First-principles data

| formula | symmetry | system | theory | remark | result | measured |
|---|---|---|---|---|---|---|
| As3 Ga1 In2(11-20) | P3m1 | 8.4 Å film | GGA-PBEsol | - | VBM depth below vacuum 5.0 eV | - |
| hexagonal manganese telluride(11-20) | - | 6.3 Å film | DFT-LDA | not the ground state; doubtful: it includes the strain energy of another functional's geometry | surface energy per unit area 0.7 J m⁻² | - |
| Au (gold) | Im-3m | (001) surface, 5.0 Å film | PW91 | - | calculated energy band gap 0.0 eV | bulk Au (phase not stated): band gap 0 eV (a metal, no gap) |
| Ge2 Si1 | I-4m2 | - | WC | - | calculated largest eigenvalue gap in the neighborhood of the Fermi level 0.511 eV; calculated E<sub>gap</sub> (HOMO-LUMO) 0.511 eV | - |
| Pt1 S2 Se2 Sn1 | Pm | - | r²SCAN | doubtful: it includes the strain energy of another functional's geometry | formation energy from the elements -0.5 eV atom⁻¹ | - |
| TiWO5 | Pmn21 | (100) surface, 7.6 Å film | GGA-PBEsol | - | VBM depth below vacuum 7.0 eV | - |
| Cd1 Cl4 Zn1 | P2/m | 2D form, 3 layers | PBE+D3(BJ) | - | average nearest-neighbor distance ⟨d<sub>NN</sub>⟩ 2.510 angstrom; geometric thickness (center to center of the outermost atoms) 14.64 angstrom; average spacing between adjacent layers 5.883 angstrom | - |
| Ga3 P1 Sb2 | P3m1 | - | vdW-DF-C09 | - | calculated E<sub>gap</sub> (HOMO-LUMO) 0.000 eV | - |
| S1 Te2 Zr3 | R32 | - | r²SCAN | - | formation energy from the elements -1.2 eV atom⁻¹ | - |
| Al1 B3 N4 | P-43m | - | rev-vdW-DF2 | - | formation energy from the elements -1.2 eV atom⁻¹ | - |
| Janus SnSSe | P3m1 | 2D form, 4 layers | revTPSS | - | calculated energy band gap 0.6 eV | SnSSe (alloy, P-3m1): band gap 1.59 eV (nanostructure, diffuse reflectance) |
| Al2 As1 P1 | Pm | - | TPSS | doubtful: it includes the strain energy of another functional's geometry | formation energy from the elements -0.6 eV atom⁻¹ | - |